Simulation summary

| Formula | Symmetry | System | Functional | Remark | Result | lab value |
|---|---|---|---|---|---|---|
| orthorhombic ZnPtCa2 | Amm2, #38 | +1.6% uniaxial strain parallel to [010] | LAK | - | theoretical band gap 0.00 eV | - |
| monoclinic Sn5CdS6 | Pm, #6 | -1.5% biaxial strain parallel to (010) | rVV10 | - | mh* (harmonic average over directions) 0.386 mₑ; ΔE vs. the undeformed cell 2.187 meV per atom; mean in-plane normal stress in the tension-positive convention -0.960 GPa | - |
| monoclinic TiBa2OF6 | Cc, #9 | -1.5% uniaxial strain parallel to [010] | GGA-PBEsol | - | first-shell Ti bond distance (max.) 2.050 Å; strain averaged over the two transverse directions 0.530 % | - |
| orthorhombic Mg2HgCdSe4 | Pmm2, #25 | - | GGA-PBE | - | electron effective mass m* 0.11 mₑ | - |
| ZrO2 | P42/nmc | - | rigid-ion Morse (force field) | doubtful: the result may have an error that comes from the set-up or the analysis; without LO-TO splitting | maximum zone-center phonon frequency (no LO-TO splitting) 914 1/cm | highest zone-centre phonon = 648 cm⁻¹ (tetragonal, powder, Raman spectroscopy) |
| wurtzite CdSe | - | -1% uniaxial strain parallel to [0001] | bond-order (force field) | - | volume 27.5 Å3/atom | unstrained CdSe (P63mc): volume = 28.05 Å³/atom (diffraction) |
| AlB3As4 | P-43m | - | LDA | without LO-TO splitting | maximum zone-center phonon frequency (no LO-TO splitting) 649 1/cm | - |
| monoclinic Ga3InSc2N6 | Pm, #6 | +0.75% biaxial strain parallel to (010) | GGA-PBEsol | - | first-shell Sc bond distance (max.) 2.295 Å; strain perpendicular to the (010) plane -0.417 % | - |
| orthorhombic Pd3Mg | Cmmm, #65 | -3.6% uniaxial deformation along [001], cell otherwise fixed | GGA-PBE | doubtful | ΔE vs. the undeformed cell 12.19 meV per atom | - |
| ZnSO4 | F-43m | - | r²SCAN | - | E_form -1.48 eV per atom | ZnSO4 (orthorhombic, Pnma): formation enthalpy = -978.2 kJ/mol, or -1.69 eV/atom (298 K) |
| orthorhombic TiZrPb2O6 | Pmm2, #25 | +2% biaxial strain parallel to (010) | GGA-PBE | - | volume 14.7 Å3/atom | - |
| Sc3InAl2N6 | Cm | -1.5% biaxial strain in the (001) plane | HSEsol | - | theoretical band gap 2.19 eV | - |
| K2NaAsCl6 | Fm-3m | at 1 GPa | PET-MAD-S 1.6+D3(BJ) (machine-learned potential) | - | volume 25.8 Å3/atom | - |
| ZrTiO4 | P-4m2 | at 8 GPa | GGA-PBEsol | doubtful | electron effective mass m* 0.94 mₑ | - |
| cubic BeNaAs | F-43m, #216 | - | GGA-PBEsol | - | theoretical band gap 1.57 eV | - |
| orthorhombic ZnSrO2 | Pnma, #62 | - | PBE+D4 | doubtful: it includes the strain energy of another functional's geometry | E_form -2.17 eV per atom | - |
| GeSiO4 | Cmmm | +1.5% uniaxial strain along [100] | GGA-PBEsol | - | first-shell Si bond distance (max.) 1.831 Å; strain averaged over the two transverse directions -0.176 % | - |
| Hf2NbTiO8 | P-42m | - | r²SCAN | - | largest single-site spin moment (m_max) 0.846 μ_B | - |
| tetragonal VPbO3 | P4mm, #99 | +0.75% biaxial strain parallel to (001) | r²SCAN | doubtful | electron effective mass m* 4.38 mₑ | - |
| hexagonal AlB2N3 | P-6m2, #187 | - | PBE+D3(BJ) | - | volume 10.7 Å3/atom | - |
| rhombohedral Ti6HfC2N5 | R3m, #160 | -3.6% biaxial strain parallel to (0001) | GGA-PBEsol | - | cell parameter a 2.918 Å; c 53.10 Å; density ρ 7.121 g cm⁻³; avg. NN distance rNN 2.091 Å; shortest Hf nearest-neighbour distance 2.181 Å; first-shell Hf bond distance (max.) 2.191 Å | - |
| Nb2CAs MAX phase | P63/mmc | +2.4% biaxial strain in the (0001) plane, other dimensions held | PET-OMat-S (machine-learned potential) | - | ΔE vs. the undeformed cell 21.74 meV per atom; mean in-plane normal stress in the tension-positive convention 9.440 GPa | - |
| BaSr3F8 | R-3m | - | GGA-PBEsol | - | E_form -3.93 eV per atom | - |
| Ta2TiVC4 | P2/m | +2% biaxial strain in the (010) plane, other dimensions held | PET-OMAD-S (machine-learned potential) | - | ΔE vs. the undeformed cell 16.06 meV per atom; mean in-plane normal stress in the tension-positive convention 12.11 GPa | - |